First-principles data

Formula & Space group & System & Method & Remark & Result & experimental value \\
\hline
La2Al2Pb3Ge & P3m1 & +0.8% uniaxial strain along [11-20] & PET-OMAD-S (machine-learned potential) & - & volume 27.7 Å³/atom & - \\
HgMoO4 & C2/c & keeping the MnMoO4 lattice & HISS & - & calculated smallest direct gap 3.570 eV & - \\
Ba2LaRuO6 & R-3 & +1.6% uniaxial strain along [1-100] & HSE06 & - & largest spin moment on one atom 2.196 μB; energy relative to the unstrained cell 0.884 meV/atom; uniaxial stress, positive in tension 1.629 GPa & unstrained Ba2LaRuO6 (P-1): ordered moment 1.96 μB (powder, for Ru, neutron diffraction) \\
Ba2Au4GaGe3 & P-4m2 & - & PBEsol+SOC & - & density of states within about 0.2 eV of the Fermi level 0.471 states/eV per atom & - \\
TiSe5 & Cmcm & biaxially strained by -1.2% in the (010) plane & r2SCAN+D3(BJ) & - & volume 23.7 Å³/atom & - \\
MgY2HfO6 & R3 & - & SevenNet-l3i5 (machine-learned potential) & - & volume 13.1 Å³/atom & - \\
WCo2Al & Fm-3m & keeping the TaCo2Al lattice & PBEsol+SOC & - & net moment 0.48 μB/atom & - \\
SnGeSi8 & Imm2 & ε = +2% along [001], all other strain components zero & PBEsol & doubtful: the gap is so narrow that the bands may be inverted & hole mass (harmonic mean over directions) 0.180 m_e & - \\
MgGe5O6 & P4mm & at 3 GPa & r2SCAN+rVV10 & - & mean electron mass 0.41 m_e & - \\
Ti2CdCl4 & C2/m & - & PBEsol & - & mean distance from the Cl site to its 3 nearest neighbours 2.465 Å & - \\
Sr5Se2S2Te & Immm & - & HSE06 & - & energy of formation -2.18 eV/atom & - \\
Y2Pt4PbGa & P312 & - & r²SCAN & - & volume 19.9 Å³/atom & - \\
BaSnO3 & R-3 & under 10 GPa pressure & PBEsol & - & calculated band gap 3.02 eV & BaSnO3 (cubic perovskite, Pm-3m) at ambient pressure: band gap 3.0 eV (indirect, approximate) \\
ScTa2Al4 & I4/mmm & - & r²SCAN & - & energy of formation -0.40 eV/atom & - \\
Y2FeCoGe4 & C2 & C2 ordered phase & r²SCAN & - & calculated band gap 0.00 eV & - \\
TiSn2S2Se4 & P3m1 & under 3 GPa pressure & rev-vdW-DF2 & - & volume 22.0 Å³/atom & - \\
RbNbO3 & R3m & on the lattice of KNbO3 & HSE06 & - & calculated smallest direct gap 4.677 eV; shear modulus (Hill average) 45.45 GPa; Young's modulus (Hill average) 122.7 GPa; elastic constant C11 260.9 GPa; elastic constant C12 95.11 GPa; elastic constant C13 63.95 GPa & - \\
Fe2Co3 & P3m1 & ε_[0001] = -1%, uniaxial & PBEsol & - & volume 10.7 Å³/atom & - \\
SrS2 & Pnma & - & PBEsol+D3 & - & calculated smallest direct gap 1.780 eV & - \\
SrCF & C2/m & biaxially strained by -3% in the (001) plane & r²SCAN & - & energy relative to the unstrained cell 11.39 meV/atom; mean in-plane stress, positive in tension -3.391 GPa & - \\
Mo2Sn3Se10 & C2/m & - & rev-vdW-DF2 & - & volume 24.0 Å³/atom & - \\
MnFeNi4Ga2 & P4/mmm & +2% uniaxial strain along [001] & HSE06 & doubtful: it relaxed to a cell whose proportions differ from the given one's by over 8% & calculated band gap 0.00 eV & - \\
Co9AgCu2 & P-1 & P-1 order with 50% unlike pairs & EAM (force field) & - & volume 11.8 Å³/atom & - \\
BaZn2Bi2 & P-3m1 & - & HSE12s & - & density of states within about 0.2 eV of the Fermi level 0.041 states/eV per atom & - \\
MgPbSnTe3 & P3m1 & ε_[0001] = -1.5%, uniaxial & HSE06 & - & mean transverse strain 0.496 % & - \\
ZrTi2Pd5 & P4mm & - & r²SCAN & - & density of states within about 0.4 eV of the Fermi level 0.650 states/eV per atom; energy relative to the Imm2 order 10.03 meV/atom & - \\
Hf2Cu2GeSiSb2 & P-4m2 & - & LDA & - & volume 17.3 Å³/atom & - \\
YCoIn & C2/m & - & LDA & doubtful: it includes the strain energy of another functional's geometry & energy of formation -0.39 eV/atom & - \\
Cs2N3Br & P4/mbm & - & TASK & - & mean electron mass 1.10 m_e & - \\
TaV2Ge2 & P4/mbm & ε = +2% along [100], all other strain components zero & MACE-MPA-0 (machine-learned potential) & - & energy relative to the unstrained cell 5.538 meV/atom; uniaxial stress, positive in tension 5.777 GPa & - \\
Sn4HfS4Se6 & P3m1 & keeping the Sn4GeS4Se6 lattice & HSE06+D3 & - & mean distance to the nearest neighbour 2.613 Å; mean distance from the Hf site to its 6 nearest neighbours 2.601 Å & - \\
MgPdGa & I4mm & - & PBEsol & - & elastic constant C13 70.09 GPa; elastic constant C33 109.5 GPa; elastic constant C44 71.86 GPa; Poisson's ratio (Hill average) 0.307 & - \\